{"compound": "CuPt-ordered In0.5Ga0.5P (11-20) surface", "space_group": "R3m, rhombohedral", "system": "thickness t = 4.1 Å", "method": "GGA-PBEsol", "remark": "doubtful: it includes the strain energy of another functional's geometry", "surface energy [J/m2]": 0.59}
{"compound": "Li2NaN3C3O3", "space_group": "Cm, monoclinic", "method": "MACE-MPA-0 (machine-learned potential)", "transverse speed of sound in a polycrystal [km/s]": 1.968, "elastic Debye temperature [K]": 280.1}
{"compound": "Zn2PBr", "space_group": "P3m1, trigonal", "system": "2D sheet, 4-layer-thick film", "method": "r2SCAN+D3(BJ)", "mean distance to the nearest neighbour [Å]": 2.351, "height between the outermost atoms [Å]": 24.21, "mean spacing of the layers [Å]": 6.851}
{"compound": "MoSeTe", "space_group": "Pm, monoclinic", "method": "DFT-LDA", "remark": "doubtful: it includes the strain energy of another functional's geometry", "energy of formation [eV/atom]": -0.49}
{"compound": "GaMgN", "space_group": "P4/nmm, tetragonal", "method": "GGA-PBEsol", "energy of formation [eV/atom]": -0.56}
{"compound": "lithium thiogallate (LiGaS2)", "system": "film with its surfaces parallel to the (11-20) planes, ~8 Å thick, indexed on the ordered crystal's axes", "method": "GGA-PBEsol", "ionization energy [eV]": 6.08}
{"compound": "vanadium diselenide (VSe2)", "system": "arsenic on the selenium site in a sheet, 12.5% As-doped", "method": "GGA-PBEsol", "remark": "doubtful", "work function [eV]": 5.20}
{"compound": "Pt3Ni5Si8", "space_group": "Pm", "method": "GGA-PBE", "lattice constant a [Å]": 5.335, "lattice constant b [Å]": 3.468, "lattice constant c [Å]": 11.64}
{"compound": "Sc2InAlO6", "space_group": "R3", "system": "Pb substituting for Al, 1 in 4", "method": "PET-OMat-S (machine-learned potential)", "substitution energy [eV]": 6.28}
{"compound": "HfZr3O8", "space_group": "Immm", "system": "(001) surface, 3.5 Å film", "method": "AM05", "remark": "doubtful: it includes the strain energy of another functional's geometry", "surface energy [J/m2]": 1.90}
{"compound": "CsSnI2Cl", "space_group": "P4/mmm", "method": "PET-OMAD-S (machine-learned potential)", "volume [Å³/atom]": 41.4}
{"compound": "NbSiC2", "space_group": "P6_3mc, hexagonal", "system": "neutral carbon on the silicon site, relative to the pure elements, supercell of 32 atoms", "method": "DFT-LDA", "defect formation energy [eV]": 4.32}
{"compound": "ZrTeSe", "system": "2D sheet", "method": "HSE06 hybrid DFT", "remark": "doubtful: the step to a band edge, which was taken from another method's bands, may not hold here", "calculated band gap [eV]": 0.00}
{"compound": "AlIn2N2P", "space_group": "Cm, monoclinic", "method": "r2SCAN meta-GGA", "volume [Å³/atom]": 16.9}
{"compound": "ordered MoS1.5Se0.5", "space_group": "Pm, monoclinic", "system": "neutral molybdenum vacancy (next to 4 S and 2 Se), relative to the pure elements, supercell of 36 atoms", "method": "r2SCAN+D3(BJ)", "defect formation energy [eV]": 7.01}
{"compound": "polar orthorhombic zirconia", "method": "MACE-MPA-0+D3(BJ) (machine-learned potential)", "volume [Å³/atom]": 11.6, "expt.": "volume 11.28 Å³/atom (diffraction)"}
{"compound": "CoRhV2Ge2 (100) surface", "space_group": "Pmn2_1, orthorhombic", "system": "thickness t = 3.7 Å", "method": "r2SCAN meta-GGA", "density of states within about 0.2 eV of the Fermi level [states/eV per atom]": 1.039}
{"compound": "PbSb2O6", "space_group": "P-31m", "method": "HSE06@PBE", "calculated widest gap near the Fermi level [eV]": 3.256, "calculated gap between filled and empty levels [eV]": 3.256, "expt.": "optical gap 3.54 eV (taking the edge as indirect, at an unstated temperature, by diffuse reflectance, on a powder)"}
{"compound": "dhcp palladium (10-10) surface", "space_group": "P6_3/mmc, hexagonal", "system": "thickness t = 9.5 Å", "method": "GGA-PBEsol", "work function [eV]": 5.31, "expt.": "Pd (Fm-3m): work function 5.22 eV (polycrystal, photoelectric effect)"}
{"compound": "CoTh2N3 (100) surface", "space_group": "Immm, orthorhombic", "system": "thickness t = 3.5 Å", "method": "GGA-PBEsol", "mean distance to the nearest neighbour [Å]": 2.038, "distance between the film's outermost nuclei [Å]": 2.276, "shortest distance between two atoms [Å]": 1.892}
{"compound": "arsenic triselenide (As2Se3)", "space_group": "C2/m, monoclinic", "system": "neutral selenium vacancy (site 3 of 3), supercell of 30 atoms", "method": "HSE06 hybrid DFT", "calculated widest gap near the Fermi level [eV]": 1.066, "calculated gap between filled and empty levels [eV]": 1.066, "expt.": "undoped As2Se3 (amorphous): optical gap 1.73 eV (optical absorption and reflectivity)"}
{"compound": "ordered Cs0.5Rb0.5I", "space_group": "R-3m, rhombohedral", "method": "HSE06@PBE", "calculated smallest direct gap [eV]": 4.704}
{"compound": "MoSi2-type ZnTi2 (001) surface", "space_group": "I4/mmm, tetragonal", "system": "thickness t = 21.4 Å", "method": "GGA-PBEsol", "density of states within about 0.2 eV of the Fermi level [states/eV per atom]": 1.180}
{"compound": "Na6SbPS8", "space_group": "P-4", "method": "GGA-PBE", "static permittivity": 11.6}